Calculated properties

Q: What does r²SCAN+D3(BJ) give for VF5 (space group P4/n) (remark: doubtful: two programs disagree under rVV10)?
A: The cell volume per atom is 13 Å³/atom.
In experiments on VF5 (Pnma), the volume is 14.16 Å³/atom (diffraction).

Q: What does N12 give for Zn4SeS2Te (space group Cm)?
A: The formation energy is -0.6 eV per atom.

Task: estimate the PBEsol result for MgBeAsH (space group P3m1).
Answer: cell volume per atom 13 Å³/atom

Task: estimate the HSE06 result for Zn2SSe (space group P-4m2).
Answer: calculated Eg^dir 2.790 eV

Q: What does SCAN+rVV10 give for SmKSe2 (space group R-3m, #166) (at 0.5 GPa)?
A: The calculated bandgap energy is 0.0 eV.

Q: What does r²SCAN+SOC give for Sn2Ge3C (space group Cm)?
A: The average DOS within approximately ±0.2 eV of the Fermi level is 0.045 states/eV per atom.

Task: estimate the HISS result for PtZrSe3Te (space group P3m1, #156) (remark: doubtful).
Answer: calculated Eg^dir 1.016 eV

Task: estimate the DD-RSH-CAM result for Al2AgCuC2O2Cl8 (space group P1, #1) (+1.5% uniaxial strain along [010], other dimensions held).
Answer: calculated Eg^dir 8.438 eV

Q: What does HISS give for In2AlGa2N5 (space group R3m, #160)?
A: The calculated Eg^dir is 2.324 eV and the direction-averaged hole mass mh (harmonic mean) is 0.602 m₀.

Task: estimate the PET-OMAD-S (machine-learned potential) result for InGa3Al2P6 (space group Cm).
Answer: formation energy -0.4 eV per atom

Q: What does r2SCAN give for NaBrF2 (space group P6_3/mmc, #194)?
A: The theoretical density is 3.235 g/cc, the average nearest-neighbor distance is 2.088 Å, the unit-cell parameter a is 3.765 Å, the unit-cell parameter c is 11.78 Å and the mean Br-site bond distance (CN = 2) is 1.992 Å.

Q: What does PET-OMat-S (machine-learned potential) give for Mg3Sc3Rh2 (space group P-62m)?
A: The lowest zone-center optical phonon frequency (negative if imaginary) is 76.41 cm^-1.